DFT results

compound & space group & method & result & observed \\
\hline
alpha-V2O5 & Pmmn & r2SCAN+rVV10 & band gap pressure coefficient -90.9 meV/GPa; theoretical ∂Eg/∂(ln V) 4.38 eV; theoretical volume deformation potential of the minimum direct band gap 2.40 eV; bulk modulus 48.2 GPa & bulk modulus 50 GPa \\
CaCo2(P2O7)2 & P1 & r2SCAN+U & band gap pressure coefficient 32.0 meV/GPa; theoretical ∂Eg/∂(ln V) -2.56 eV; theoretical volume deformation potential of the minimum direct band gap -2.56 eV; normalized volume derivative of the magnetic moment, (V/M)(dM/dV) -0.02; bulk modulus 80.1 GPa & - \\
BiInS & C2/m & r2SCAN+rVV10 & band gap pressure coefficient -143 meV/GPa; theoretical ∂Eg/∂(ln V) 2.42 eV; theoretical volume deformation potential of the minimum direct band gap 2.37 eV; bulk modulus 16.9 GPa & - \\
HgCdS2 & I-42d & r2SCAN+rVV10 & band gap pressure coefficient 28.5 meV/GPa; theoretical ∂Eg/∂(ln V) -1.78 eV; theoretical volume deformation potential of the minimum direct band gap -1.78 eV; bulk modulus 62.6 GPa & - \\
Ba2SrO3 & P-3m1 & r²SCAN & band gap pressure coefficient -36.9 meV/GPa; theoretical ∂Eg/∂(ln V) 2.97 eV; theoretical volume deformation potential of the minimum direct band gap 2.97 eV; bulk modulus 80.5 GPa & - \\
Cs4Sr3Br10 & I4/mmm & r2SCAN+rVV10 & band gap pressure coefficient 129 meV/GPa; theoretical ∂Eg/∂(ln V) -2.26 eV; theoretical volume deformation potential of the minimum direct band gap -2.94 eV; bulk modulus 17.6 GPa & - \\
MgTiN2 & R-3m & r²SCAN & band gap pressure coefficient -5.0 meV/GPa; theoretical ∂Eg/∂(ln V) 1.09 eV; theoretical volume deformation potential of the minimum direct band gap -1.43 eV; bulk modulus 217 GPa & - \\
cubic La2O3 & Ia-3 & r²SCAN & band gap pressure coefficient 3.2 meV/GPa; theoretical ∂Eg/∂(ln V) -0.38 eV; theoretical volume deformation potential of the minimum direct band gap -1.05 eV; bulk modulus 119 GPa & La2O3 (P-3m1): bulk modulus 102 GPa (powder, high-pressure X-ray diffraction) \\
Sr5Co2F16 & Ccce & r2SCAN+U & band gap pressure coefficient -4.1 meV/GPa; theoretical ∂Eg/∂(ln V) 0.25 eV; theoretical volume deformation potential of the minimum direct band gap 0.26 eV; normalized volume derivative of the magnetic moment, (V/M)(dM/dV) 0.00; bulk modulus 59.7 GPa & - \\
SrLaScO4 & Cmc21 & r²SCAN & band gap pressure coefficient 1.0 meV/GPa; theoretical ∂Eg/∂(ln V) -0.13 eV; theoretical volume deformation potential of the minimum direct band gap -0.13 eV; bulk modulus 128 GPa & - \\
FeP3O9 & Cc & r2SCAN+U & band gap pressure coefficient 24.2 meV/GPa; theoretical ∂Eg/∂(ln V) -1.36 eV; normalized volume derivative of the magnetic moment, (V/M)(dM/dV) 0.00; bulk modulus 56.4 GPa & - \\
BiSbS3 & Pnma & r2SCAN+rVV10 & band gap pressure coefficient -75.4 meV/GPa; theoretical ∂Eg/∂(ln V) 2.08 eV; theoretical volume deformation potential of the minimum direct band gap 3.03 eV; bulk modulus 27.6 GPa & - \\